DFT results

formula, space group, system, theory, remark, volume [Å³ per atom], experiment
Cd₄SSe₂Te, "P3m1, no. 156", -, PET-OMat-S (machine-learned potential), -, 30.5, -
GaSeTeTl, "P4/mbm, no. 127", -, DFT (PBEsol), -, 27.5, -
WMoN2, Pmc21, -0.8% biaxial strain in the (010) plane, WC, -, 9.9, -
Ag₃Co₃Fe₂, "P4mm, no. 99", -, DFT (PBEsol), -, 13.2, -
In₅N₂P₃, "Imm2, no. 44", [100] axis strained uniaxially by -0.75%, MACE-MPA-0 (machine-learned potential), -, 21.7, -
PbSi5N8, Pm, -, DFT (PBEsol), -, 11.4, -
Au₃CuNi₂Sn₂, "Amm2, no. 38", [100] axis strained uniaxially by -2.4%, DFT (PBEsol), -, 16.3, -
ReS₃SeW, "P3m1, no. 156", -, PBE+D3(BJ), -, 17.7, -
Ga₂SSe₃Tl₂, "P3m1, no. 156", -, MACE-MPA-0+D3(BJ) (machine-learned potential), -, 26.4, -
Nb₄P₅Ta, "P6̄m2, no. 187", (0001)-plane biaxial strain: -2%, PET-MAD-S 1.6 (machine-learned potential), -, 15.5, -
As₄In₅P, "Cm, no. 8", -, AM05, -, 28.3, -
elemental gallium-I, -, (100)-plane biaxial strain: -0.5%, DFT (PBEsol), "doubtful: the k-mesh, or the interpolation on it, may be too coarse", 19.3, unstrained Ga (Cmce): volume 19.59 Å³/atom (diffraction)
BN₅Sc₃Y, "R3m, no. 160", -, DFT (PBE), -, 10.9, -
GeSn, "C2/m, no. 12", (010)-plane biaxial strain: +1.5%, DFT (PBE), -, 24.4, -
O₉Sr₃Ti₂Zr, "P4/mmm, no. 123", -, rigid-ion Morse (force field), -, 12.9, -
CCrNTi, "R3m, no. 160", -, r2SCAN meta-GGA, not the ground state, 9.4, -
W2NbCN2, Cm, Cm order with 44% unlike pairs, r2SCAN meta-GGA, -, 11.2, -
AlInS₃, "R3̄, no. 148", -, WC, -, 19.8, -
CoFe₇, "Im3̄m, no. 229", (001)-plane biaxial strain: -2.4%, EAM (force field), -, 11.4, -
Si2CGe, R3m, -1.5% uniaxial strain along [0001], r2SCAN+rVV10, -, 15.0, -
SSeZn₂, "P3m1, no. 156", (0001)-plane biaxial strain: -0.5%, PET-OMAD-S (machine-learned potential), -, 20.6, -
C₃Hf₈N₃, "C2/m, no. 12", (001)-plane biaxial strain: +1%, PET-OMAD-S (machine-learned potential), -, 13.7, -
CoNi₂Pt₃, "P2/m, no. 10", -, PET-OMat-S (machine-learned potential), -, 13.4, -
hexagonal LaCl3, P63/m, -, DFT (PBEsol), -, 25.8, -
BiGeSbSe₄, "I4̄m2, no. 119", at a pressure of 8 GPa, DFT (PBEsol), -, 23.3, -
GaVO₄ (gallium orthovanadate), "Pmc2₁, no. 26", -, PET-MAD-S 1.6 (machine-learned potential), -, 10.7, -
AgCu₂Zn, "Fm3̄m, no. 225", -, PET-OMAD-S (machine-learned potential), -, 13.2, -
Co₃PdPt₃, "R3, no. 146", -, DFT (PBEsol), -, 13.2, -
AlAs₂In₃Sb₂, "C2, no. 5", (100)-plane biaxial strain: -1.6%, MACE-MPA-0+D3(BJ) (machine-learned potential), -, 29.5, -
BeZn3S3Se, R3m, -, PET-OMAD-S (machine-learned potential), -, 18.7, -
CoIrPt₂Si₈, "R3m, no. 160", -, DFT (PBEsol), -, 14.9, -
Ba₂O₉SrTi₃, "Cmmm, no. 65", [010] axis strained uniaxially by -3.6%, rigid-ion Morse (force field), -, 12.4, -